DFT results

rev-vdW-DF2 predicts that NbO5N (C2/c, monoclinic) has a formation enthalpy of -1.52 eV per atom. r2SCAN predicts that HfAgRbTe2S (P21/m, monoclinic) has a ρ_calc of 6.20 g cm⁻³, a formation energy with respect to competing phases of -2 meV/atom and a cohesive energy of 4.04 eV per atom. r2SCAN+U gives V4Mn3Mg3O16(11-20) surface (R32, rhombohedral) a surface energy σ of 1.07 J m-2. r2SCAN gives Al7ScO12(0001) surface (R-3, rhombohedral) (alt. termination) a surface energy σ of 1.69 J m-2. r2SCAN gives Be4Zr3Si2 (P-3m1, trigonal) (remark: the magnetic order is undecided) a net magnetic moment μ of 0.00 μB per atom. r2SCAN+rVV10 predicts that Cu2NaSbSe4 (I-42m, tetragonal) has a volume of 24.8 A^3/atom. r2SCAN gives ZrSc2CsSbTe3 (R3m, rhombohedral) a formation enthalpy of -1.20 eV per atom. HSE06 predicts that TlKSe2 (I4/mcm, tetragonal) has a theoretical minimum direct band gap of 2.02 eV, a ρ_calc of 5.54 g cm⁻³ and a formation energy with respect to competing phases of -30 meV/atom. r2SCAN gives Al2OsFe2 (I4/mmm, tetragonal) a formation enthalpy of -0.32 eV per atom. r2SCAN gives Hf30AuSbC15Br29 (Cm, monoclinic) a volume of 22.8 A^3/atom. r2SCAN gives Al8TiC7 (R-3m, rhombohedral) a modulus of rigidity (G) of 122 GPa and a Young modulus of 299 GPa. G0W0@r2SCAN gives Al4Sb2Te3 (Imm2, orthorhombic) a theoretical E_g (G0W0) of 2.04 eV. r2SCAN+rVV10 predicts that Cs8As2Se7 (P-1, triclinic) has a ρ_calc of 4.17 g cm⁻³, a formation energy with respect to competing phases of 45 meV/atom and a cohesive energy of 2.95 eV per atom. HSE06 gives GaIn2Te3 (C2/m, monoclinic) a net magnetic moment μ of 0.00 μB per atom. In experiments on ZnP2 (P41212), the smallest direct gap is 2.46 eV (optical spectra). HSE06 predicts that ZnP2 (P41212) has a theoretical minimum direct band gap of 2.27 eV. r2SCAN predicts that CuIr6Sc (Fm-3m, cubic) has a volume of 14.4 A^3/atom.